When LuSc3N4 (Pm-3m, #221) is calculated with hybrid DFT (HSE06), the calculated bandgap is 0.81 eV. We ran hybrid DFT (HSE06) on CoPt3O6 (Cmmm) and found that its calculated bandgap is 1.33 eV. We ran hybrid DFT (HSE06) on γ-magnesium silver antimonide and found that its calculated bandgap is 0.87 eV. As measured, MgAgSb (I-4c2) has a band gap of 0.16 eV (estimate from experiment). When Ta2Nb2BeB3 (Pmm2, #25) is calculated with DFT (r2SCAN), the calculated bandgap is 0.00 eV.